First-principles data

(11-20) AlLiS₂ surface (R3m), film thickness 5.7 Å by HSE06@PBE => EA 3.8 eV
SnZnSb₂, (110)-oriented film, thickness ≈ 9 Å by HSE06@PBE => EA 4.3 eV
(11-20) Cd₂PI surface (P3m1), film thickness 10.9 Å by PBEsol+D3 => EA 4.0 eV
Bi₂Sb₂SeTe₅ (P2/m), free-standing 2D crystal, 2 layers thick by PBE+D3(BJ) => EA 4.5 eV
(11-20) GaInAsSb surface (P3m1), film thickness 6.4 Å by DFT (PBEsol) => EA 4.5 eV
zinc-blende GaAs (F-43m), (110) surface, 12.1 Å film by DFT (r2SCAN) => EA 4.0 eV [expt.: electron affinity = 4.07 eV (single crystal, (110) face, photoelectric threshold minus gap)]
(100) ordered In₀.₅Ga₀.₅Sb surface (Pmn2₁), film thickness 6.6 Å by hybrid DFT (HSE06) => EA 4.2 eV
(10-10) ZnMg₂O₃ surface (P-3m1), film thickness 10.4 Å by DFT (PBEsol) => EA 3.9 eV
(11-20) AlIn₂As₂Sb surface (P3m1), film thickness 4.3 Å by DFT (PBE) => EA 3.6 eV
(11-20) CuPt-ordered Ga₀.₅Al₀.₅As surface (R3m), film thickness 4.0 Å by DFT (PBEsol) => EA 3.8 eV
KCl, (110) film, about 11 Å thick by DFT (r2SCAN) => EA 1.0 eV
(11-20) TiBeCTe surface (R3m), film thickness 5.0 Å by DFT (PBEsol) (remark: doubtful: the cells may differ in a second way, such as a distortion that only some of them made, so their differences needn't come from the stated change) => EA 4.1 eV
(11-20) AlBN₂ surface (R3m), film thickness 8.5 Å by DFT (PBEsol) => EA 2.7 eV
BiSeI (Pnma), (010) surface, 8.5 Å film by HSE06@PBE => EA 3.7 eV [expt.: BiSeI (Pnma): electron affinity = 4.1 eV (film, UPS ionisation energy minus the measured optical gap)]
In2Al3P5 (Imm2), (100) surface, 6.0 Å film by HSE06@PBE => EA 4.7 eV
(010) InScYN₃ surface (Imm2), film thickness 7.1 Å by r²SCAN+D3(BJ)-ATM => EA 2.3 eV
α-GeS, free-standing 2D crystal, 2 layers thick by HSE06@PBE => EA 3.2 eV [expt.: GeS (Pnma): electron affinity = 4.11 eV (photoemission ionisation energy minus band gap)]
(11-20) LuLaO₃ surface (P3m1), film thickness 3.8 Å by revPBE => EA 0.8 eV
ordered W₀.₅Mo₀.₅Te₂ (C2/m), free-standing 2D crystal, 2 layers thick by HSE06@PBE => EA 3.4 eV
TiZr₂HfSe₈ (P2/m), free-standing 2D crystal, 2 layers thick by optB88-vdW => EA 5.5 eV
PTeAsSe₂ (Cm), free-standing 2D crystal, 1 layer thick by HSE06@PBE (remark: doubtful) => EA 4.2 eV
(111) vacancy-ordered double perovskite SnRb₂Br₆ surface, film thickness 18.4 Å by DFT (PBEsol) => EA 5.0 eV
HfSiO4 (I41/amd), (110) surface, 4.6 Å film by DFT (PBE) => EA 3.8 eV
NiNbO4 (P2/c), (001) surface, 5.0 Å film by DFT (r2SCAN) => EA 6.5 eV